According to rev-vdW-DF2, RhPt2Sn (P4/mmm) (+2.4% uniaxial strain along [110], other dimensions held) has a theoretical band-gap energy of 0.00 eV. According to WC, L10 MnPt ((110) biaxial strain, ε = +1.5%) has a DOS within ~0.4 eV of EF of 0.499 states/eV per atom and a largest local magnetic moment (spin contribution) of 3.658 μB. As measured, unstrained MnPt (P4/mmm) has an ordered moment of 4.3 μB (for Mn, at room temperature). At the r2SCAN level, P2V3Zr (I4mm) shows an average volume per atom of 14.2 Å³/atom. According to MACE-MPA-0 (machine-learned potential), WRu3N4 (Pmm2) has an average volume per atom of 10.1 Å³/atom. According to LAK, AgZr (P-3m1) (remark: doubtful: it relaxed to a cell whose proportions differ from the given one's by over 8%) has a DOS within ~0.2 eV of EF of 0.648 states/eV per atom and a mean carrier speed at the Fermi energy of 3.206 10⁵ m/s. At the PBEsol level, MnNi (Cmmm) (remark: doubtful) shows a DOS within ~0.2 eV of EF of 0.760 states/eV per atom, a spin polarisation in the vicinity of the Fermi level of 16.44 % and a largest local magnetic moment (spin contribution) of 2.913 μB. According to PBEsol, In5GaN6 (C222) has an average volume per atom of 14.7 Å³/atom. At the PBEsol level, CaC2N2SeS (P-1) (remark: doubtful: it relaxed to a cell whose proportions differ from the given one's by over 8%) shows a bulk elastic modulus of 29 GPa. At the PET-OMat-S (machine-learned potential) level, CdHgSe3TeZn2 (Cm) shows an isotropic shear modulus μ (Hill approximation) of 18.39 GPa, a polycrystalline Young's modulus (Hill) of 48.62 GPa, a highest Γ-point phonon frequency of the simulation cell of 196.3 cm-1, a ΔH_mix relative to CdHgZn2Te4 (Cm) and CdHgZn2Se4 (Cm) of 0.493 meV/atom, a Poisson's ratio (Voigt–Reuss–Hill average) of 0.322 and a speed of sound (longitudinal, polycrystalline) of 3.438 km/s. According to EAM (force field), NiAl (Pmmn) (remark: doubtful: it relaxed to a cell whose proportions differ from the given one's by over 8%; without LO-TO splitting) has a highest optical phonon frequency at Γ of 290 cm-1. According to PBEsol, TaPt (Pmma) has a bulk elastic modulus of 271 GPa. At the r2SCAN+rVV10 level, RbK2ReO4 (I-4) (-1.6% biaxial strain in the (001) plane) shows an average volume per atom of 18.6 Å³/atom.